Simulation summary

1. Ru6PtNi2 in P-3m1: LDA density of electronic states g(E) within roughly 0.2 eV on either side of the Fermi level 1.228 states/eV per atom
2. Ta5Al in C2/m, at 9 GPa: PBEsol atomic volume 17 Å^3/atom
3. CuAgSb2Se4 in Pmn2_1: MACE-MPA-0 (machine-learned potential) lowest ω_opt(Γ) (< 0 if imaginary) 16.35 cm^-1
4. TiAlO3 in Pnma, +4.5% biaxial strain in the (001) plane: r2SCAN a-axis lattice constant 5.428 Å, lattice parameter b 7.420 Å, c-axis lattice parameter 4.728 Å, calculated density 4.285 g/cm3, avg. NN distance rNN 1.924 Å, shortest Ti–X distance (X in the first shell) 2.022 Å
5. Zr2TiZn3 in P4/mmm: HSE06 formation enthalpy -0.2 eV atom⁻¹
6. Cs3Rb2CuBiSb in R3m: PBEsol formation enthalpy -0.3 eV atom⁻¹
7. α-As, biaxially strained by -1.2% in the (0001) plane: LDA atomic volume 20 Å^3/atom; vs experiment: unstrained As (R-3m): volume 21.30 Å³/atom (4 K, diffraction)
8. Zr2Nb2C3 in C2/m: HISS computed band-gap energy 0.0 eV
9. HfZrVS6 in R3, on the lattice of HfZrVSe6: HSE06+D3(BJ) maximum site-projected spin moment 1.543 μ_B
10. Sr4Bi2Se in I4/mmm: r2SCAN (remark: without LO-TO splitting) ω_max(Γ) 260 cm^-1
11. Sc2Cu2Sn in P4/mbm: LDA atomic volume 17 Å^3/atom
12. MnFe3PtNi in Pmm2: HSE06 magnetic moment 2.3 Bohr magnetons per atom
13. Ca2UAs2O10 in C2/m: PBEsol+U atomic volume 14 Å^3/atom
14. Rh6PdCu in C2/m, biaxially strained by +1.5% in the (001) plane: r2SCAN+SOC density of electronic states g(E) within roughly 0.4 eV on either side of the Fermi level 1.334 states/eV per atom
15. ZrSn2S6 in P-31m, ordered P-31m structure with 33% unlike-atom pairs: HSE06+D3 relative energy vs. the P-31m ordering with 67% heteroatomic pairs -40.30 meV/atom
16. Rb2AgTlF6 in C2/m, -2% uniaxial strain along [100]: r2SCAN computed direct band gap 0.943 eV